Computed values

DD-r²SCANH gives a neutral Te-site vacancy (VTe) (site 1 of 3) in Zn8SSeTe6 (Pmm2) (simulation box of 32 atoms) a calculated largest spacing between adjacent energy levels near the Fermi level of 2.331 eV and a calculated electronic gap between occupied and empty levels of 2.331 eV.
r²SCAN predicts that Co7Ag3 (Amm2) has a near-Fermi-level density of states (DOS, window half-width ≈ 0.4 eV) of 0.736 states/eV per atom, a spin polarization near the Fermi level of -66.40 % and a max. atomic spin moment ms of 2.005 μ_B.
r²SCAN+rVV10 predicts that a Mn substitutional on Mo (MnMo) in rhombohedral molybdenum diboride (1 in every 8 substituted) (remark: doubtful: a missing or small moment may come from starting with too little spin, or none) has a substitutional energy of 1.18 eV.
PET-OMAD-S (machine-learned potential) predicts that In2Al5GaP6Sb2 (Cm) has an average volume per atom of 23.6 Å3/atom.
r²SCAN gives Mn2Ga5 (P4/mbm) a net magnetization of 0.71 Bohr magnetons per atom. In the lab, it shows a saturation moment per atom of 0.3871 μB (magnetisation measurement).
AM05 gives a Sc substitutional on Pd (ScPd) (4-fold site) in palladium silicide (P31m) (1 in every 18 substituted) (remark: doubtful: it includes the strain energy of another functional's geometry) a substitutional energy of 0.82 eV.
MACE-MPA-0 (machine-learned potential) predicts that Sr2Au3Ga6 (P-62m) has a ΔHf of -0.52 eV/atom.
MS1 gives a neutral Al-on-Mn antisite defect (AlMn) in MnGa4Al (I4/mcm) (24-atom host supercell, chemical potentials taken from the elemental phases) (remark: doubtful: it includes the strain energy of another functional's geometry) an E_f of 0.71 eV.
HSE gives NaLi3Po4Se4S4 (C222) a calculated E_gap of 0.00 eV.
DFT-LDA predicts that an As substitutional on Te (AsTe) in Mo3S3Se2Te (P3m1) (1 in every 4 substituted) (remark: doubtful: it includes the strain energy of another functional's geometry) has a substitutional energy of 0.13 eV.
r²SCAN predicts that the (101) face of LaPd4Sn2 (I4/mcm) (slab thickness = 14.6 Å) has a specific surface energy of 1.19 J/m^2.
GGA-PBEsol gives Ti2V4W3 (P-3m1) (remark: without LO-TO splitting) a highest optical phonon frequency at Γ of 270 cm-1.
HSE predicts that the (10-11) face of ilmenite-type sodium manganese trichloride (slab thickness = 5.4 Å) has a VBM depth below vacuum of 6.84 eV.
r²SCAN predicts that the (110) face of CaLaNiCu (Amm2) (slab thickness = 8.5 Å) has a specific surface energy of 0.83 J/m^2.
r²SCAN+SOC predicts that an In substitutional on Ga (InGa) in Ti2Ru3Ga (P-3m1) (1 in every 6 substituted) has a substitutional energy of 1.10 eV.
HISS+SOC gives the (110) face of VMo (Pm-3m) (slab thickness = 6.4 Å) a calculated E_gap of 0.00 eV.